Simulation summary

vdW-DF3-opt2 gives intermetallic Mg2CuAl (No. 38) an average volume per atom of 17 Å³/atom.

DFT-r2SCAN gives Ta3ZrW2C3 (P3m1) an average volume per atom of 14 Å³/atom.

DFT-r2SCAN gives barium gallium arsenide (BaGaAs) (No. 156) an average volume per atom of 29 Å³/atom.

Stillinger-Weber (force field) gives mercury selenide (HgSe) (No. 36) an average volume per atom of 28 Å³/atom. When HgSe (F-43m) is measured, the volume is 27.98 Å³/atom (diffraction).

AM05 gives Ag2 Ba1 Hf1 S3 Se1 (No. 1) an average volume per atom of 25 Å³/atom.

DFT-r2SCAN predicts that coesite (SiO2) (No. 15) (+0.5% isotropic strain within the (010) plane) has an average volume per atom of 12 Å³/atom. Measurements on unstrained SiO2 (C2/c) find a volume of 11.38 Å³/atom (diffraction).

PET-OMAD-S (machine-learned potential) gives S5 Se1 Zn6 (No. 160) an average volume per atom of 20 Å³/atom.

DFT-r2SCAN predicts that Ga2 In1 N1 Sb2 (No. 44) has an average volume per atom of 23 Å³/atom.

PET-OMAD-S (machine-learned potential) predicts that intermetallic Sr3CaHg8 (No. 8) has an average volume per atom of 27 Å³/atom.

DFT-r2SCAN predicts that intermetallic ScHf3Zr2 (No. 189) has an average volume per atom of 23 Å³/atom.

DFT-PBEsol predicts that kesterite-type Cu2MnSnS4 (remark: not the ground state) has an average volume per atom of 20 Å³/atom.

r²SCAN+rVV10 predicts that WSnPtS6 (Cm) has an average volume per atom of 21 Å³/atom.

WC predicts that rhombohedral β-CuCNS has an average volume per atom of 17 Å³/atom. As measured, CuCNS (Pbca) has a volume of 16.53 Å³/atom (diffraction).

DFT (LDA) predicts that Al3 As2 In1 P2 (No. 8) has an average volume per atom of 22 Å³/atom.

DFT (LDA) predicts that cobalt platinum silicide (CoPt3Si8) (No. 221) has an average volume per atom of 15 Å³/atom.

DFT-r2SCAN gives intermetallic Pd2Ag2Al (No. 139) an average volume per atom of 16 Å³/atom.

DFT-PBEsol predicts that cobalt aluminum germanide (Co3Al2Ge2) (No. 71) has an average volume per atom of 13 Å³/atom.

DFT-PBEsol gives Mg1 O4 Se1 (No. 82) (-1.5% isotropic strain within the (001) plane) an average volume per atom of 19 Å³/atom.

r²SCAN+SOC predicts that intermetallic Hf2MoPt (No. 123) has an average volume per atom of 18 Å³/atom.

LAK predicts that L12 PdCu3 (No. 221) has an average volume per atom of 13 Å³/atom. When PdCu3 (Pm-3m) is measured, the volume is 12.56 Å³/atom (diffraction).

DFT-r2SCAN predicts that rubidium platinum telluride (Rb2PtTe2) (No. 71) has an average volume per atom of 35 Å³/atom.

MACE-MPA-0+D3(BJ) (machine-learned potential) gives Cs4 Cu1 K1 O2 S1 (No. 123) an average volume per atom of 33 Å³/atom.

SCAN gives LaAs2O4I (P4/mmm) an average volume per atom of 17 Å³/atom.

PET-OMat-S (machine-learned potential) predicts that intermetallic Hf2WPd (No. 123) (+1.5% strain applied along the [110] axis) has an average volume per atom of 18 Å³/atom.

DFT-r2SCAN gives Be2 Cd2 S3 Se1 (No. 38) (under an applied pressure of 2.5 GPa) an average volume per atom of 19 Å³/atom.

DFT-r2SCAN gives potassium ruthenium fluoride (KRuF6) (No. 148) (remark: doubtful) an average volume per atom of 21 Å³/atom.

PBEsol+U predicts that Cu2InGaTe4 (I-4) (at 8 GPa) has an average volume per atom of 25 Å³/atom.

optB86b-vdW gives intermetallic SrPdAg4 (No. 216) an average volume per atom of 20 Å³/atom.

BEEF-vdW gives intermetallic V2W (No. 69) an average volume per atom of 14 Å³/atom.

WC predicts that rock salt NaCl (+2.4% isotropic strain within the (110) plane) has an average volume per atom of 23 Å³/atom. Experiment gives unstrained NaCl (Fm-3m) a volume of 22.42 Å³/atom (295 K, diffraction).

DFT-PBEsol gives MgY2GeO6 (R-3) an average volume per atom of 11 Å³/atom.

MACE-MPA-0 (machine-learned potential) predicts that gallium aluminum oxide (GaAlO3) (No. 11) has an average volume per atom of 11 Å³/atom.